Calculated properties

crystal	space group	system	functional	remark	result	observed
monoclinic Cu4Sn2Te5S	Cm, #8	-	MACE-MPA-0 (machine-learned potential)	-	wavenumber of the lowest-lying optical phonon at the Brillouin zone centre (negative if imaginary) 20.11 1/cm	-
orthorhombic Sr3Zn6Ga3PbGe2	Fmm2, #42	-	DFT-PBEsol	-	cell volume per atom 20.6 Å^3/atom	-
rhombohedral Hf3VS8	R-3m, #166	-	r²SCAN+D3(BJ)	-	spin polarisation near the Fermi level 82.64 %	-
tetragonal NbPd2Al	P4/mmm, #123	-	DFT-PBEsol	-	mean density of states in a window of roughly ±0.2 eV centred on EF 0.622 states/eV per atom; mean magnitude of the group velocity on the Fermi surface 4.730 10⁵ m/s; GH 79.44 GPa; modulus of elasticity (Hill average) 209.8 GPa; c11 291.2 GPa; c12 121.8 GPa	-
cubic cesium trichlorostannate	-	-	DFT (LDA)	-	GH 11.68 GPa; modulus of elasticity (Hill average) 31.11 GPa; c11 72.86 GPa; c12 9.82 GPa; c44 5.11 GPa; Hill-averaged Poisson ratio 0.332	-
cubic CrRh2Sn	Fm-3m, #225	-	DFT (r2SCAN)	-	theoretical energy band gap 0.00 eV	-
tetragonal strontium lanthanum gallate	I4mm, #107	lattice fixed to that of SrLaAlO4	DSH	-	theoretical min. direct gap 6.188 eV	-
tetragonal trilithium vanadate	I-42m, #121	-	DFT-PBEsol	-	theoretical min. direct gap 4.090 eV	Li3VO4 (Pmn21): optical gap 3.87 eV (single crystal, UV-visible transmission edge)
tetragonal Y2MnPt4As3	P-4m2, #115	-	DFT-PBEsol	-	mean density of states in a window of roughly ±0.2 eV centred on EF 0.612 states/eV per atom; spin polarisation near the Fermi level 18.38 %; maximum atom-resolved spin moment 3.707 μB	-
Cd4HfGeO8	C2/m	-	DFT-PBEsol	-	E_form -1.70 eV per atom	-
hexagonal PbHOBr	P6_3mc, #186	-	DFT (r2SCAN)	-	elastic Debye temperature θD 172.7 K	-
tetragonal MgCoAu2B	P4/mmm, #123	-	DFT-PBEsol	without LO-TO splitting	top zone-centre optical mode 635 1/cm	-